- Ca4H5F3 in P-43m: DFT (r2SCAN) bulk modulus 61 GPa
- B20 NiSi in P2_13: PET-OMAD-S (machine-learned potential) volume 11.2 Å³/atom; vs experiment: NiSi (Pnma): volume 12.15 Å³/atom (diffraction)
- D019 Ti3In: r2SCAN+SOC density of states within about 0.2 eV of the Fermi level 0.874 states/eV per atom
- In5SnSb3Te in P1, -2.4% uniaxial strain along [010]: PET-OMat-S (machine-learned potential) lowest optical phonon at the zone centre (negative if imaginary) 40.78 cm⁻¹
- Ca2Mg3Pd in R-3m: WC formation energy -0.29 eV/atom
- Ba2STe in P4/mmm: AM05 energy relative to the R-3m structure 57.14 meV/atom
- HfZr3O in Pm-3m: DFT (LDA) bulk modulus 149 GPa
- Au3Ag3Sn2 in P-6m2: SevenNet-l3i5 (machine-learned potential) shear modulus (Hill average) 6.64 GPa, Young's modulus (Hill average) 19.43 GPa, elastic constant C11 85.47 GPa, elastic constant C12 79.96 GPa, elastic constant C13 83.87 GPa, elastic constant C33 125.2 GPa